First-principles data

According to HSE, LiMnO2 (P-1) has a theoretical E<sub>g</sub> of 3.63 eV.
At the GGA-PBE level, Li3AgB4C4 (P2/m) shows a theoretical E<sub>g</sub> of 0.51 eV.
In the lab, MoSSe (P3m1) shows an optical gap of 1.68 eV (film, 1 layer, photoluminescence). According to GW (G₀W₀@PBE), MoSSe (P6<sub>3</sub>mc) (+1.6% biaxial strain in the (0001) plane) (remark: doubtful) has a theoretical E<sub>g</sub> of 1.16 eV.
According to GGA-PBEsol, ScInN2 (P4/mmm) (at 1.5 GPa) has a theoretical E<sub>g</sub> of 0.65 eV.
In the lab, WMoS4 (alloy, P63/mmc) shows a band gap of 1.4 eV (photoluminescence at ambient conditions). At the HSE06@PBE level, the tungsten molybdenum sulfide WMoS<sub>4</sub> (P-3m1) shows a theoretical E<sub>g</sub> of 1.39 eV.
When AlAs (F-43m) is measured, the band gap is 2.17 eV (298 K). According to HSE, SC16 AlAs has a theoretical E<sub>g</sub> of 0.99 eV.
Measurements on unstrained As2S3 (amorphous) find an optical gap of 2.36 eV (298 K, Tauc gap). At the LDA level, As<sub>2</sub>S<sub>3</sub> (P-1) (-2.25% uniaxial strain along [100], other dimensions held) shows a theoretical E<sub>g</sub> of 1.40 eV.
According to HSE06@PBE, K2PtC2 (P-3m1) has a theoretical E<sub>g</sub> of 1.67 eV.
At the HSE06@PBE level, the indium gallium oxide In<sub>3</sub>GaO<sub>6</sub> (R3) (+2.4% uniaxial strain along [0001], other dimensions held) shows a theoretical E<sub>g</sub> of 2.49 eV.
At the HSEsol level, CrHf4NbN6 (P-3m1) shows a theoretical E<sub>g</sub> of 0.00 eV.
According to HSE06@PBE, SnGeSi<sub>4</sub>N<sub>8</sub> (Pm) (-0.5% biaxial strain in the (001) plane) has a theoretical E<sub>g</sub> of 4.06 eV.
At the rev-vdW-DF2 level, Ti<sub>3</sub>SiGe<sub>4</sub> (P-43m) shows a theoretical E<sub>g</sub> of 0.00 eV.
According to PBE0, GeSi<sub>2</sub> (C2/m) (+1.2% uniaxial strain along [100]) has a theoretical E<sub>g</sub> of 1.67 eV.
At the HSE06@PBE level, perovskite cesium cadmium fluoride (+1% biaxial strain in the (001) plane) shows a theoretical E<sub>g</sub> of 5.27 eV.
At the PBE+D3(BJ) level, Hf3S4Se2 (P3m1) shows a theoretical E<sub>g</sub> of 0.49 eV.
According to HSE06@PBE, Cd2ZnS2Se (Imm2) (-2.4% biaxial strain in the (010) plane, other dimensions held) has a theoretical E<sub>g</sub> of 1.84 eV.